## W2N3 (ditungsten trinitride), S on the N site (3-fold site) in a sheet, 1 in 21
BEEF-vdW results
remark: doubtful: it includes the strain energy of another functional's geometry
substitution energy: -1.84 eV

## RbLaSe2 (R-3m), (11-20) surface, 13.2 Å film
HSEsol results
remark: doubtful: it includes the strain energy of another functional's geometry
surface energy: 0.59 J/m2

## In8N3Sb5 (Cm)
SOGGA results
density of states within about 0.4 eV of the Fermi level: 0.236 states/eV per atom

## La4YIn5 (P4/mmm), (110) surface plane, 8.1 Å film
DFT (PBEsol) results
remark: doubtful: the cell's symmetry or starting geometry may have kept it from a lower structure
density of states within about 0.2 eV of the Fermi level: 1.417 states/eV per atom

## V4InGaC2 (P-6m2)
PET-OMat-S (machine-learned potential) results
elastic constant C44: 124.3 GPa
Poisson's ratio (Hill average): 0.211
longitudinal speed of sound in a polycrystal: 6.646 km/s
transverse speed of sound in a polycrystal: 4.024 km/s
elastic Debye temperature: 566.9 K

## LuSeO3F (P2_1/m), (010) surface plane, 6.9 Å film
HSE06 hybrid DFT results
calculated band gap: 5.83 eV

## La2Rh4CuSn3 (P-4m2), neutral Sn interstitial, 30-atom cell
r2SCAN meta-GGA results
largest shift of a host atom: 2.562 Å

## D024 TiPt3 (P63/mmc), Cd substituting for Pt (site 1 of 2), 1 in 24
DFT (PBEsol) results
substitution energy: 1.29 eV

## V3S2 (I4/mmm), free-standing 2D crystal, 2 layers
rVV10 results
calculated band gap: 0.00 eV

## Ta2Co6B (Fm-3m), (111) surface plane, 16.9 Å film
DFT (PBEsol) results
density of states within about 0.2 eV of the Fermi level: 0.616 states/eV per atom
spin polarisation near the Fermi level: -47.08 %
largest spin moment on one atom: 0.343 μB

## MnCr2TaO8 (Cmmm)
r2SCAN+rVV10 results
remark: not the ground state
net moment: 0.67 μB/atom

## Hf2Nb2CN2 (Imm2), neutral N vacancy (site 1 of 2), 35-atom cell, from the pure elements
DFT (PBEsol) results
defect formation energy: 2.85 eV

## jimboite (Mn3B2O6), As on the O site (site 2 of 2), 1 in 24
HSE06 hybrid DFT results
remark: not the ground state
calculated widest gap near the Fermi level: 1.438 eV
calculated gap between filled and empty levels: 1.142 eV
net spin moment of the cell: 59 μB
largest spin moment on one atom: 4.492 μB

## Mg2SiO4 (magnesium orthosilicate) (I4_1/amd), Nb on the Mg site, 1 in 8
r2SCAN meta-GGA results
net spin moment of the cell: 2.999 μB
largest spin moment on one atom: 2.067 μB

## LaY2In6 (P6/mmm), (10-10) surface plane, 7.4 Å film
HSE06 hybrid DFT results
calculated band gap: 0.00 eV

## AgGaTe2 (silver gallium telluride) (P-4m2)
DFT-LDA results
volume: 28.8 Å³/atom
measured: AgGaTe2 (I-42d): volume 29.51 Å³/atom (diffraction)

## Rb2MgCl2I2 (I4/mmm), (100) surface, 10.2 Å film
HISS+SOC results
calculated band gap: 4.52 eV

## FePd2Zn (P4/mmm)
SevenNet-l3i5 (machine-learned potential) results
elastic constant C44: 33.09 GPa
Poisson's ratio (Hill average): 0.394
longitudinal speed of sound in a polycrystal: 4.298 km/s
transverse speed of sound in a polycrystal: 1.800 km/s
elastic Debye temperature: 250.1 K

## Hf4TiC5 (I4/m)
HSE06 hybrid DFT results
remark: doubtful: it includes the strain energy of another functional's geometry
energy of formation: -1.01 eV/atom

## Rb2N3I (P4/mbm), (100) surface plane, 6.2 Å film
MS1 results
calculated smallest direct gap: 4.249 eV

## BaPtZn3 (I4mm), (100) surface plane, 4.4 Å film
HSEsol+SOC results
calculated band gap: 0.00 eV

## Co3Ag (Pmmn)
HSE06 hybrid DFT results
energy of formation: 0.06 eV/atom

## PuRu2Si2 (I4/mmm), La on the Pu site, 1 in 5
PET-OMat-S (machine-learned potential) results
substitution energy: -0.37 eV

## SrZnGa2 (Cmcm)
r2SCAN+D3(BJ) results
calculated band gap: 0.00 eV